intermetallic LuCoGa₅ (space group P4/mmm) by PBEsol → lattice constant a 4.121 Å, lattice constant c 6.650 Å, density 8.566 g/cm³, mean distance to the nearest neighbour 2.562 Å [experiment: a = 4.184, c = 6.718 Å (HoCoGa5-type tetragonal, single crystal)]
Pd₂AgSb (palladium silver antimonide) (space group P4/mmm) by optPBE-vdW → lowest optical phonon at the zone centre (negative if imaginary) -32.58 cm⁻¹
intermetallic Ta₃Co (space group Cmmm), P = 8 GPa by PBEsol+SOC → volume 15.2 Å³/atom
PrNiSi (praseodymium nickel silicide) (space group P4/nmm) by PBEsol → lattice constant a 4.021 Å, lattice constant c 6.628 Å, density 7.056 g/cm³, mean distance to the nearest neighbour 2.546 Å
FeCaTeO₆ (space group P312), parallel magnetic moments by B3PW91 → largest spin moment on one atom 1.901 μB
Ba₆K₃SbAs₂O₃ (space group C2/m) by r2SCAN → hole mass (harmonic mean over directions) 0.211 m_e
SiO₂ (space group I4₁/amd), uniaxial strain ε = +0.5% along [100] by MACE-MPA-0 (machine-learned potential) → energy relative to the unstrained cell 0.182 meV/atom, uniaxial stress, positive in tension 0.575 GPa
YScCu₂O₄ (yttrium scandium copper oxide) (space group P3̄m1), biaxially strained by -1.2% in the (0001) plane by PBEsol (remark: doubtful) → hole mass (harmonic mean over directions) 1.730 m_e
BaLaKS3 (space group Cmcm), on the lattice of BaLaAgS3 by r2SCAN → mean distance to the nearest neighbour 2.825 Å, mean distance from the K site to its 4 nearest neighbours 2.763 Å
UNi5Al2 (space group I4/mmm) by MACE-MPA-0 (machine-learned potential) → bulk modulus 153 GPa
TlCrF₆ (thallium chromium fluoride) (space group R3̄) by r2SCAN → formation energy -2.54 eV/atom
TiAl3-type InPd₃ (space group I4/mmm) by PBEsol → elastic constant C13 160.9 GPa, elastic constant C33 204.6 GPa, elastic constant C44 87.47 GPa, Poisson's ratio (Hill average) 0.361, longitudinal speed of sound in a polycrystal 4.600 km/s, transverse speed of sound in a polycrystal 2.145 km/s
RbNa₂Li₃P₂ (rubidium sodium lithium phosphide) (space group R3̄m) by PET-OMAD-S (machine-learned potential) → elastic constant C44 18.57 GPa, Poisson's ratio (Hill average) 0.258, longitudinal speed of sound in a polycrystal 4.367 km/s, transverse speed of sound in a polycrystal 2.495 km/s, elastic Debye temperature 291.3 K
Ti₅N₄ (titanium nitride) (space group I4/m) by PBEsol → density of states within about 0.2 eV of the Fermi level 0.543 states/eV per atom
YLuAl2O6 (space group P-3m1), on the lattice of YLuSc2O6 by CAM-B3LYP → calculated band gap 7.61 eV
Sr3As2 (space group Fdd2) by HISS → calculated smallest direct gap 1.820 eV
Kr (space group P6₃/mmc), P = 0.5 GPa by PET-MAD-S 1.6+D3(BJ) (machine-learned potential) → volume 40.7 Å³/atom
intermetallic Ti₂Ta₅ (space group R3̄m), uniaxial strain ε = +1% along [112̄0] by EAM (force field) → energy relative to the unstrained cell 0.901 meV/atom, uniaxial stress, positive in tension 1.633 GPa
SnWSSe3 (space group Pm) by RPA@r2SCAN → formation energy -0.36 eV/atom
BaPdCl₆ (barium palladium chloride) (space group R3̄m) by HSE06+D3 → volume 25.8 Å³/atom
CdHg₃Zn₄Se₈ (cadmium mercury zinc selenide) (space group P3m1), biaxially strained by -1.6% in the (101̄0) plane by HSE06 → calculated band gap 0.70 eV
Cu₂TiF₆ (copper titanium fluoride) (space group P3̄1m) by PET-MAD-S 1.6+D3(BJ) (machine-learned potential) → lowest optical phonon at the zone centre (negative if imaginary) 46.48 cm⁻¹
Ca₂ZnGe (calcium zinc germanide) (space group Fm3̄m), fixed Ca₂ZnSn cell by PBEsol → mean distance to the nearest neighbour 3.216 Å, mean distance from the Ge site to its 8 nearest neighbours 3.216 Å
C₄H₅N₃O₂ (space group P1) by HSE06+D3 → calculated band gap 3.39 eV
RuO₂ (ruthenium oxide) (space group C2/m) by r2SCAN → density of states within about 0.2 eV of the Fermi level 0.507 states/eV per atom, shear modulus (Hill average) 64.00 GPa, Young's modulus (Hill average) 172.8 GPa, Poisson's ratio (Hill average) 0.350, longitudinal speed of sound in a polycrystal 6.471 km/s, transverse speed of sound in a polycrystal 3.106 km/s
WNi₂Si₃ (tungsten nickel silicide) (space group R3m) by r2SCAN → density 7.823 g/cm³, mean distance to the nearest neighbour 2.323 Å, lattice constant a 3.744 Å, lattice constant c 20.22 Å, mean distance from the W site to its 10 nearest neighbours 2.622 Å
ordered In₀.₆₂₅Ga₀.₃₇₅P (space group C2/m) by r2SCAN → mean distance from the P site to its 6 nearest neighbours 2.683 Å
CaGeO3 wollastonite (space group P-1), +1.6% biaxial strain in the (001) plane by HSE06 → calculated band gap 5.26 eV
intermetallic Ag₅Ga₄ (space group I4/mmm) by PET-OMAD-S (machine-learned potential) (remark: without LO-TO splitting) → highest zone-center phonon 148 cm-1
CsNa₂Sb (cesium sodium antimonide) (space group R3m) by HSE12s → calculated smallest direct gap 0.695 eV
Sr2MnGe2OS6 (space group P-421m), spins ferromagnetic by LDA+U → largest spin moment on one atom 4.466 μB
intermetallic Zr₂Sn (space group I4/mmm) by PBEsol → formation energy -0.55 eV/atom